Simulation summary

r2SCAN predicts that GaSCl [P213] has a Debye average elastic wave velocity (v_m) of 1.60 km/s, a fastest elastic wave speed in any crystal direction of 2.73 km/s, a min. single-crystal sound speed (all directions) of 1.07 km/s, a characteristic acoustic impedance of the polycrystalline material of 7.1 MRayl and a Cahill minimum thermal conductivity κ_min at 300 K of 0.34 W m⁻¹ K⁻¹. r2SCAN gives Cu7MgGe8O24 [P2/m] a Debye average elastic wave velocity (v_m) of 2.37 km/s, a fastest elastic wave speed in any crystal direction of 8.14 km/s, a min. single-crystal sound speed (all directions) of 1.30 km/s, a characteristic acoustic impedance of the polycrystalline material of 20.5 MRayl and a Cahill minimum thermal conductivity κ_min at 300 K of 0.88 W m⁻¹ K⁻¹. r2SCAN predicts that Ba2O12Si3Te2 [P2_13] has a Debye average elastic wave velocity (v_m) of 3.45 km/s, a fastest elastic wave speed in any crystal direction of 5.48 km/s, a min. single-crystal sound speed (all directions) of 2.97 km/s, a characteristic acoustic impedance of the polycrystalline material of 26.2 MRayl and a Cahill minimum thermal conductivity κ_min at 300 K of 0.96 W m⁻¹ K⁻¹. r²SCAN+U gives CuBe4O4F [R-3m] a Debye average elastic wave velocity (v_m) of 5.76 km/s, a fastest elastic wave speed in any crystal direction of 11.83 km/s, a min. single-crystal sound speed (all directions) of 3.96 km/s, a characteristic acoustic impedance of the polycrystalline material of 36.3 MRayl and a Cahill minimum thermal conductivity κ_min at 300 K of 1.79 W m⁻¹ K⁻¹. r2SCAN gives As2Be3Li3P [P4/nmm] a Debye average elastic wave velocity (v_m) of 3.96 km/s, a fastest elastic wave speed in any crystal direction of 7.41 km/s, a min. single-crystal sound speed (all directions) of 2.36 km/s, a characteristic acoustic impedance of the polycrystalline material of 18.4 MRayl and a Cahill minimum thermal conductivity κ_min at 300 K of 1.10 W m⁻¹ K⁻¹. r2SCAN gives Al2Ge2O7 [P2/m] a Debye average elastic wave velocity (v_m) of 5.45 km/s, a fastest elastic wave speed in any crystal direction of 10.06 km/s, a min. single-crystal sound speed (all directions) of 3.92 km/s, a characteristic acoustic impedance of the polycrystalline material of 42.7 MRayl and a Cahill minimum thermal conductivity κ_min at 300 K of 1.59 W m⁻¹ K⁻¹. r²SCAN+rVV10 predicts that potassium pentavanadate [P-1] has a Debye average elastic wave velocity (v_m) of 2.16 km/s, a fastest elastic wave speed in any crystal direction of 4.65 km/s, a min. single-crystal sound speed (all directions) of 1.49 km/s, a characteristic acoustic impedance of the polycrystalline material of 12.6 MRayl and a Cahill minimum thermal conductivity κ_min at 300 K of 0.70 W m⁻¹ K⁻¹. r²SCAN+U predicts that CuK5O4 [Cc] has a Debye average elastic wave velocity (v_m) of 2.10 km/s, a fastest elastic wave speed in any crystal direction of 4.41 km/s, a min. single-crystal sound speed (all directions) of 1.44 km/s, a characteristic acoustic impedance of the polycrystalline material of 9.5 MRayl and a Cahill minimum thermal conductivity κ_min at 300 K of 0.52 W m⁻¹ K⁻¹. r²SCAN+U gives CuPd3O4 (copper palladium oxide) [Pmna] a Debye average elastic wave velocity (v_m) of 2.49 km/s, a fastest elastic wave speed in any crystal direction of 6.95 km/s, a min. single-crystal sound speed (all directions) of 1.49 km/s, a characteristic acoustic impedance of the polycrystalline material of 42.2 MRayl and a Cahill minimum thermal conductivity κ_min at 300 K of 0.93 W m⁻¹ K⁻¹. r²SCAN+rVV10 predicts that Cs3AlBi2 [P21/c] has a Debye average elastic wave velocity (v_m) of 1.21 km/s, a fastest elastic wave speed in any crystal direction of 2.14 km/s, a min. single-crystal sound speed (all directions) of 0.83 km/s, a characteristic acoustic impedance of the polycrystalline material of 10.0 MRayl and a Cahill minimum thermal conductivity κ_min at 300 K of 0.18 W m⁻¹ K⁻¹. r²SCAN+U gives Tl5V3O12 [C2/c] a Debye average elastic wave velocity (v_m) of 2.15 km/s, a fastest elastic wave speed in any crystal direction of 4.11 km/s, a min. single-crystal sound speed (all directions) of 1.71 km/s, a characteristic acoustic impedance of the polycrystalline material of 26.7 MRayl and a Cahill minimum thermal conductivity κ_min at 300 K of 0.63 W m⁻¹ K⁻¹. r2SCAN gives KNaCaSiS4 [P21] a Debye average elastic wave velocity (v_m) of 2.80 km/s, a fastest elastic wave speed in any crystal direction of 5.95 km/s, a min. single-crystal sound speed (all directions) of 1.66 km/s, a characteristic acoustic impedance of the polycrystalline material of 10.6 MRayl and a Cahill minimum thermal conductivity κ_min at 300 K of 0.62 W m⁻¹ K⁻¹. r2SCAN predicts that gallium nitride has a Debye average elastic wave velocity (v_m) of 4.79 km/s, a fastest elastic wave speed in any crystal direction of 8.09 km/s, a min. single-crystal sound speed (all directions) of 4.00 km/s, a characteristic acoustic impedance of the polycrystalline material of 46.2 MRayl and a Cahill minimum thermal conductivity κ_min at 300 K of 1.38 W m⁻¹ K⁻¹. In the lab, it shows a mean speed of sound of 4.939 km/s (single crystal, average of measured single-crystal elastic constants). r²SCAN+U gives nickel dioxide [Fd-3m] a Debye average elastic wave velocity (v_m) of 4.20 km/s, a fastest elastic wave speed in any crystal direction of 7.00 km/s, a min. single-crystal sound speed (all directions) of 3.19 km/s, a characteristic acoustic impedance of the polycrystalline material of 33.2 MRayl and a Cahill minimum thermal conductivity κ_min at 300 K of 1.37 W m⁻¹ K⁻¹. r2SCAN predicts that B4O8Si [C2] has a Debye average elastic wave velocity (v_m) of 7.18 km/s, a fastest elastic wave speed in any crystal direction of 12.32 km/s, a min. single-crystal sound speed (all directions) of 5.82 km/s, a characteristic acoustic impedance of the polycrystalline material of 29.6 MRayl and a Cahill minimum thermal conductivity κ_min at 300 K of 1.77 W m⁻¹ K⁻¹. r2SCAN gives ordered Mg0.8Cd0.2S [R-3m] a Debye average elastic wave velocity (v_m) of 4.34 km/s, a fastest elastic wave speed in any crystal direction of 6.74 km/s, a min. single-crystal sound speed (all directions) of 3.80 km/s, a characteristic acoustic impedance of the polycrystalline material of 22.5 MRayl and a Cahill minimum thermal conductivity κ_min at 300 K of 1.00 W m⁻¹ K⁻¹.